alpha-magnesium antimonide, +1% equibiaxial strain in (11-20) / PBEsol+D3(BJ) / atomic volume: 25.3 Å3/atom; vs measured: unstrained Mg3Sb2 (P-3m1): volume = 26.18 Å³/atom (diffraction)
NaBiSTe [Pmm2] / PET-OMAD-S (machine-learned potential) / atomic volume: 26.9 Å3/atom
Mo1 S2 Se2 W1 [#187], +3% equibiaxial strain in (0001) / vdW-DF / atomic volume: 22.6 Å3/atom
double perovskite Ba2ZnOsO6, at a pressure of 3 GPa / MACE-MPA-0 (machine-learned potential) / atomic volume: 13.6 Å3/atom